First-principles data

When ordered Sn0.5Si0.5C [R3m] ((0001) in-plane biaxial strain of +2.4%) is calculated with DFT-PBEsol, the strain energy is 17.89 meV per atom and the avg. in-plane stress (+ = tension) is 8.852 GPa.
We ran MACE-MPA-0 (machine-learned potential) on zinc-blende gallium antimonide [F-43m] ((001) in-plane biaxial strain of +1.5%) and found that its cell volume per atom is 30 Å^3/atom.
We ran hybrid DFT (HSE06) on manganite (HMnO2) (16 GPa) and found that its theoretical E_g is 2.8 eV.
We ran PET-OMat-S (machine-learned potential) on PtTi [P4/mmm] and found that its cell volume per atom is 16 Å^3/atom. In the lab, PtTi (Pm-3m) shows a volume of 16.26 Å³/atom (diffraction).